DFT results

Crystal & Space group & System & Functional & Remark & Theoretical band-gap energy [eV] & measured \\
\hline
magnesium boron nitride & P4/mmm, no. 123 & - & BLYP & - & 0.5 & - \\
scandium titanium ruthenium silicide (Sc$_2$TiRu$_3$Si$_3$) & Amm2, no. 38 & (010) surface, 17.4 Å film & HSE & - & 0.0 & - \\
hafnium titanium oxide (Hf$_3$TiO$_8$) & Immm, no. 71 & - & HSE & - & 4.3 & - \\
NiIr2Si2 & C2/m & - & LDA & - & 0.0 & - \\
Ba5Sr2 & - & (11-20) film, about 10 Å thick ({110} on the underlying cubic axes), with La for the outermost Ba & HSE & - & 0.0 & - \\
Au4InPbSb2 & Fmmm & - & GGA-PBEsol & - & 0.0 & - \\
BaAg$_2$GeS$_4$(010) & I222, no. 23 & 10.3 Å film & HISS & - & 2.7 & bulk BaAg2GeS4 (I-42m): band gap 2.02 eV (powder, UV-Vis-NIR diffuse reflectance) \\
lanthanum zinc oxide (La$_4$Zn$_2$O) & I4/mmm, no. 139 & (001) surface, 14.6 Å film & HSE12 & - & 0.0 & - \\
LaRhNiSnSb & P4/nmm, no. 129 & - & HSE & - & 0.0 & - \\
La-Pd-Ga compound La$_2$PdGa$_{10}$ & - & thin film exposing the (101) face, about 13 Å thick (on the ordered crystal's own axes) & HSE12s & - & 0.0 & - \\
Nb8In & I4/mmm & - & HSE & - & 0.0 & - \\
Sc3GaAlN5 & Imm2 & (010) surface, 6.6 Å film & r²SCAN & - & 1.3 & - \\
Ca-Pd-Bi compound Ca$_2$Pd$_2$Bi & C2/c, no. 15 & (100) surface, 9.7 Å film & HSE & - & 0.5 & - \\
chromium nitride (Cr$_3$N) & P6$_3$22, no. 182 & (11$\bar{2}$0) surface, 11.5 Å film & HSE12s & - & 0.0 & - \\
lanthanum rhodium phosphide (LaRh$_2$P$_2$) & P4/nmm, no. 129 & (100) surface, 8.3 Å film & HISS & - & 0.0 & - \\
hafnium titanium silicide (HfTi$_2$Si$_2$) & P4/mbm, no. 127 & (101) surface, 9.0 Å film & HSE & - & 0.0 & - \\
molybdenum platinum nitride (Mo$_3$Pt$_2$N) & P4$_1$32, no. 213 & (001) surface, 3.4 Å film & HSE & - & 0.0 & - \\
Zr2Pt2AlBi & I-42d & - & HSE & - & 1.3 & - \\
AgBi$_2$SbTe$_4$ & I4/mmm, no. 139 & - & r2SCAN+D3(BJ)-ATM & - & 0.0 & - \\
Sr-Ca-Au-Ga compound SrCaAu$_2$Ga$_2$ & P$\bar{3}$m1, no. 164 & (11$\bar{2}$0) surface, 4.6 Å film & HSE & - & 0.0 & - \\
InGaNSb & Pmn2$_1$, no. 31 & - & HISS & - & 0.0 & - \\
Pb2SnS3 & - & (100) film, about 8 Å thick ({110} on the underlying cubic axes), with Hg for the outermost Pb & r2SCAN+rVV10 & - & 0.6 & - \\
SnTeS$_4$ & Pmn2$_1$, no. 31 & 2D sheet, 2 layers & HSE06+D3(BJ) & - & 1.4 & - \\
Mn-Fe-Co compound Mn$_2$Fe$_2$Co & R$\bar{3}$m, no. 166 & (10$\bar{1}$1) surface, 6.3 Å film & GGA-PBEsol & doubtful & 0.0 & - \\